First-principles data

vdW-DF gives SrCaTa2O6 (I-42m) (at 12 GPa) a volume per atom of 12 Å^3/atom.
PBE+D3(BJ) gives NbSeTe (P3m1) a volume per atom of 23 Å^3/atom.
r²SCAN predicts that NiKPS4 (P4_2/mnm) (biaxial ε_∥ = +3%, (001) plane) has a calculated minimum direct energy gap of 1.164 eV.
GGA-PBE gives ordered Sc0.5In0.5N (C2/m) (-1.2% strain applied along the [001] axis) a volume per atom of 12 Å^3/atom.
GLLB-SC predicts that ordered Ga0.5Al0.5P0.5As0.5 (P3m1) (biaxial ε_∥ = -1%, (0001) plane) has an electron band mass of 0.34 m₀.
PET-OMat-S (machine-learned potential) gives intermetallic Nb2Ni3Ag (R-3m) a volume per atom of 14 Å^3/atom.
EDIP (force field) gives 4H-carborundum a bulk elastic modulus of 226 GPa. Measurements on it find a bulk modulus of 220 GPa (4H, 300 K).
GGA-PBE gives Nd5Mn2Rh3 (I213) an a-axis length of 9.881 Å.
GGA-PBE predicts that RbInZr2O6 (I-42m) (at 4 GPa) has an a-axis length of 5.683 Å, a c-axis length of 8.290 Å, a mass density of 5.939 g/cm3, a mean nearest-neighbour (NN) spacing of 2.185 Å, a shortest Rb nearest-neighbour distance of 2.828 Å and a longest Rb bond length in the first coordination shell of 3.112 Å.
SevenNet-l3i5 (machine-learned potential) gives niobium diarsenide (I4/mmm) (remark: doubtful: it relaxed to a cell whose proportions differ from the given one's by over 8%; without LO-TO splitting) a top zone-centre optical mode of 219 cm-1. When NbAs2 (monoclinic, C2/m) is measured, the highest zone-centre phonon is 300 cm⁻¹ (single crystal, 10 K, polarized Raman scattering).
r²SCAN predicts that hafnium germanate (Cmmm) has an electron band mass of 0.37 m₀.
PBE+D3(BJ) gives GePb3 (P-4m2) (at 1 GPa) (remark: doubtful) a mean Fermi velocity ⟨v_F⟩ of 5.703 10⁵ m/s.
GGA-PBEsol predicts that stannite-type copper cobalt tin selenide (biaxial ε_∥ = +1.2%, (110) plane) has a spin polarisation of the electronic states near the Fermi level of -38.20 %, a largest on-site spin moment of 1.789 μ_B, a strain energy of 1.594 meV/atom and an average in-plane stress (σ_xx + σ_yy)/2 (tensile > 0) of 1.163 GPa.
GGA-PBEsol predicts that CaLa2S4 (I-42d) (-2% biaxial strain in the (001) plane) has a calculated band gap of 1.8 eV. Measurements on unstrained CaLa2S4 (Th3P4 type, I-43d) find a band gap of 2.7 eV (powder).
LDA gives matlockite PbFCl (remark: without LO-TO splitting) a top zone-centre optical mode of 307 cm-1.
PET-OMat-S (machine-learned potential) gives rutile tin(IV) oxide (P4_2/mnm) (-3% strain applied along the [001] axis) a volume per atom of 13 Å^3/atom. Experiment gives unstrained SnO2 (P42/mnm) a volume of 11.92 Å³/atom (diffraction).